Simulation summary

Compound; Symmetry; Case; Method; Remark; Result; observed
Sb₂SeTe₂; R3m; -; PET-MAD-S 1.6+D3(BJ) (machine-learned potential); -; cell volume per atom 30.7 A^3/atom; Sb2SeTe2 (R-3m): volume 30.32 Å³/atom (302 K, diffraction)
Li₂CuBr₃; P3̄m1; -; PBE+D3(BJ); -; "elastic stiffness coefficient c33 62.58 GPa; elastic stiffness coefficient c44 18.57 GPa; Poisson's ratio (Voigt–Reuss–Hill average) 0.289; speed of sound (longitudinal, polycrystalline) 3.761 km/s; aggregate shear-wave velocity VS 2.049 km/s; Debye temperature derived from elastic moduli 252.9 K"; -
Cd₂SeSO₈; Pm; (001) in-plane biaxial strain of +1%; DFT-PBE; -; "maximum distance from O to its first-shell neighbors 1.692 angstrom; (001) out-of-plane strain -0.946 %"; -
CoAgAl₂; P4mm; -; DFT (LDA); -; "mean density of states in a window of roughly ±0.2 eV centred on EF 0.557 states/eV per atom; average band velocity magnitude at EF 3.748 10⁵ m/s; spin polarisation of the electronic states near the Fermi level -22.18 %; maximum spin magnetic moment on a single atom 0.592 μ_B"; -
Hf₂N₂O; Cmcm; fixed Ti₂N₂O cell; optB86b-vdW; -; effective mass of electrons 0.25 m_0; -
ZrSb₂; Fddd; -; DFT-PBE; -; cell volume per atom 23.5 A^3/atom; ZrSb2 (Pnnm): volume 24.13 Å³/atom (diffraction)
InGaAlSb₃; Imm2; +2% biaxial strain parallel to (100), zero out-of-plane strain; DFT-PBEsol; without LO-TO splitting; ω_max(Γ) 302 cm-1; -
Sc2InAl3Mg3O12; Cm; -; DFT (r2SCAN); -; "length of lattice vector a 5.639 angstrom; b lattice parameter 9.768 angstrom; cell parameter along the c axis 8.522 angstrom; crystallographic density Dx 3.994 g cm⁻³; mean NN distance 1.930 angstrom; cell angle beta (conventional cell) 102.7 °"; -
W₃MoSi₈; P2/m; +3% biaxial strain parallel to (010), zero out-of-plane strain; PET-MAD-S 1.6 (machine-learned potential); -; "strain energy per atom 37.43 meV per atom; mean in-plane stress σ∥ (positive = tensile) 14.02 GPa"; -
HgZnS₂; P6₃mc; sheared by +6.75% between the [11̄00] and [0001] axes; PET-MAD-S 1.6 (machine-learned potential); -; "strain energy per atom 5.816 meV per atom; τ_shear 1.212 GPa"; -
Pb₂SSe; P4/nmm; (001) in-plane biaxial strain of -0.75%; hybrid DFT (HSE06); -; calculated lowest direct bandgap 0.781 eV; unstrained PbS0.5Se0.5 (alloy, Fm-3m): band gap 0.33 eV (300 K)
LiH; Fm-3m; +1% uniaxial strain along [111]; GW (G0W0 from PBEsol); -; calculated bandgap 4.73 eV; -
NiFe2; Fm-3m; -; DFT-PBE; -; net magnetization 2.17 μB per atom; -
LuIn₂GaO₆; R3; -; MACE-MPA-0 (machine-learned potential); -; lowest zone-centre optic mode frequency (negative when imaginary) 115.5 cm-1; -
ScTiN2; P4/mmm; at 10 GPa; DFT (r2SCAN); -; cell volume per atom 10.0 A^3/atom; -
cubic spinel Mn3O4; Fd-3m; -; SevenNet-0 (machine-learned potential); -; cell volume per atom 11.9 A^3/atom; Mn3O4 (I41/amd): volume 11.22 Å³/atom (diffraction)
Pb₂STe; R3̄m; -; SCAN; -; relative energy E_rel (reference: P3m1 structure) -50.53 meV per atom; -
Ba₂ZrTiO₆; P4mm; (110) in-plane biaxial strain of -2%; rigid-ion Morse (force field); doubtful; cell volume per atom 13.5 A^3/atom; -
TaWMoN₃; P3m1; (0001) in-plane biaxial strain of +2%; DFT (r2SCAN); -; mean density of states in a window of roughly ±0.2 eV centred on EF 0.471 states/eV per atom; -
SnZnS2; P4/mmm; -; DFT-PBE; -; mean density of states in a window of roughly ±0.4 eV centred on EF 0.282 states/eV per atom; -
WSiC₂; P3m1; -; PET-OMat-S (machine-learned potential); -; "G_VRH 77.11 GPa; E_Hill 207.6 GPa; elastic stiffness coefficient c11 352.6 GPa; elastic stiffness coefficient c12 131.9 GPa; elastic stiffness coefficient c13 148.4 GPa; elastic stiffness coefficient c33 483.9 GPa"; -
Ga₄Al₃P₇; R3m; -; DFT-PBEsol; -; enthalpy of formation -0.48 eV/atom; -
Cd2ZnSe3; I-4m2; -; DFT-PBE; -; "crystallographic density Dx 5.279 g cm⁻³; mean NN distance 2.593 angstrom; length of lattice vector a 4.263 angstrom; cell parameter along the c axis 18.25 angstrom; average nearest-neighbor distance at the 4-coordinate Se site 2.620 angstrom"; -
ZrNb₃Si₄; Pmm2; -; PET-OMAD-S (machine-learned potential); -; enthalpy of formation -0.47 eV/atom; -